We ran HSE on CdGaInO4 [R3m] (at 7.5 GPa) and found that its calculated electronic band gap is 2.41 eV.
We ran GGA-PBEsol on MnRuCo2Sn2 [P-3m1] (on the lattice of MnRuCo2Ge2) and found that its density of states N(E) averaged over approximately E_F ± 0.2 eV is 0.356 states/eV per atom, its spin polarization around the Fermi energy is 74.18 % and its maximum atom-resolved spin moment is 3.066 μB.
We ran GGA-PBE on AgAlO6Ti2 [P4/mmm] and found that its unit-cell parameter a is 3.862 angstrom, its unit cell dimension c is 7.578 angstrom, its D_calc is 4.798 g cm⁻³ and its average nearest-neighbour interatomic distance is 2.044 angstrom.
When GeO8SiSn2 [Cmmm] (+1.5% uniaxial strain along [010]) is calculated with SevenNet-l3i5+D3(BJ) (machine-learned potential), the ΔE vs. the undeformed cell is 2.947 meV/atom and the tension-positive uniaxial stress is 5.902 GPa.
We ran LDA on Hf2TiS6 [C2/m] and found that its atomic volume is 19.3 A^3/atom.
We ran r2SCAN+D3(BJ)-ATM+SOC on InGaN2 [R-3m] (remark: doubtful: it includes the strain energy of another functional's geometry) and found that its formation energy is -0.03 eV atom⁻¹.
When Sc3In2N5 [R-3m] (at 4 GPa) is calculated with GGA-PBEsol, the unit-cell parameter a is 3.214 angstrom, the unit cell dimension c is 38.64 angstrom, the D_calc is 6.263 g cm⁻³, the average nearest-neighbour interatomic distance is 2.241 angstrom, the shortest Sc–X distance (X in the first shell) is 2.221 angstrom and the maximum first-shell bond length around scandium is 2.252 angstrom.
In experiments on TiNiSn (F-43m), the density is 7.14 g/cm³ (AgAsMg type, powder, X-ray density) and a = 5.931 Å (half-Heusler, synchrotron powder XRD). When half-Heusler TiNiSn [F-43m] is calculated with GGA-PBEsol, the D_calc is 7.402 g cm⁻³, the average nearest-neighbour interatomic distance is 2.541 angstrom, the unit-cell parameter a is 5.869 angstrom and the mean distance between the titanium site and the 4 closest atoms is 2.541 angstrom.
When Ti3Si0.5Al0.5C2 (alloy, P63/mmc) at ambient pressure is measured, the density is 4.35 g/cm³ (polycrystal, 298 K). We ran GGA-PBE on AlC4SiTi6 [P-6m2] (at 4 GPa) and found that its unit-cell parameter a is 3.055 angstrom, its unit cell dimension c is 18.03 angstrom, its D_calc is 4.446 g cm⁻³, its average nearest-neighbour interatomic distance is 2.206 angstrom, its shortest Ti–X distance (X in the first shell) is 2.067 angstrom and its maximum first-shell bond length around titanium is 2.188 angstrom.
When BaCaMg4P4 [P2/m] (on the lattice of BaCaMg4As4) is calculated with HSE, the calculated electronic band gap is 1.96 eV.
We ran PET-OMat-S (machine-learned potential) on Au2CoCuPd2 [Pm] (remark: without LO-TO splitting) and found that its highest phonon wavenumber at q = 0 (without LO–TO splitting) is 225 cm⁻¹.
When CrO6Sr2Ti [P4/mmm] is calculated with SevenNet-0 (machine-learned potential), the incompressibility is 150 GPa.
When CdS (F-43m) is measured, the electronic permittivity is 5.27 (zincblende). We ran GGA-PBE on zinc-blende cadmium sulfide (remark: doubtful) and found that its mean high-frequency relative permittivity is 6.328.
We ran GGA-PBE on ScInN2 [R-3m] and found that its C33 is 339.5 GPa, its C44 is 76.91 GPa, its Poisson's ratio (Hill) is 0.263, its v_L (polycrystal) is 7.026 km s⁻¹, its transverse elastic wave velocity in the polycrystal is 3.982 km s⁻¹ and its elastic Debye temperature θ_D is 571.3 K.
When CoNiSi2 [P4/mmm] (-1.2% biaxial strain in the (100) plane) is calculated with PET-OMat-S (machine-learned potential) (remark: without LO-TO splitting), the highest phonon wavenumber at q = 0 (without LO–TO splitting) is 375 cm⁻¹.
We ran GGA-PBEsol on NiAl2 [P21/m] and found that its atomic volume is 13.3 A^3/atom.
When GeMo2Si3Ti2 [Pm] is calculated with GGA-PBEsol, the mean distance between the molybdenum site and the 12 closest atoms is 2.757 angstrom.
We ran MACE-MPA-0 (machine-learned potential) on Ge3Ni8Si [Imm2] and found that its atomic volume is 11.7 A^3/atom.
When tungsten trioxide [Pm-3m] (+0.5% biaxial strain in the (001) plane) is calculated with GGA-PBE, the ΔE vs. the undeformed cell is 1.050 meV/atom and the mean biaxial stress (tension positive) is 3.156 GPa.
When NiRuSi4 [R-3m] is calculated with GGA-PBE (remark: doubtful: it includes the strain energy of another functional's geometry), the formation energy is -0.31 eV atom⁻¹.
When InNPSb [P3m1] (+2% biaxial strain in the (0001) plane) is calculated with PBE+D3(BJ), the out-of-plane strain normal to (0001) is -1.349 %.
We ran PET-MAD-S 1.6+D3(BJ) (machine-learned potential) on BiN3Sc2 [Immm] and found that its atomic volume is 12.9 A^3/atom.
We ran GGA-PBE on Cu6SnGe [Pmm2] (remark: doubtful: it includes the strain energy of another functional's geometry) and found that its formation energy is 0.02 eV atom⁻¹.
We ran r²SCAN on Al2O6SrTi [R32] (at 5 GPa) and found that its unit-cell parameter a is 5.155 angstrom, its unit cell dimension c is 12.78 angstrom, its D_calc is 4.837 g cm⁻³, its average nearest-neighbour interatomic distance is 1.902 angstrom, its shortest O–X distance (X in the first shell) is 1.813 angstrom and its maximum first-shell bond length around oxygen is 1.982 angstrom.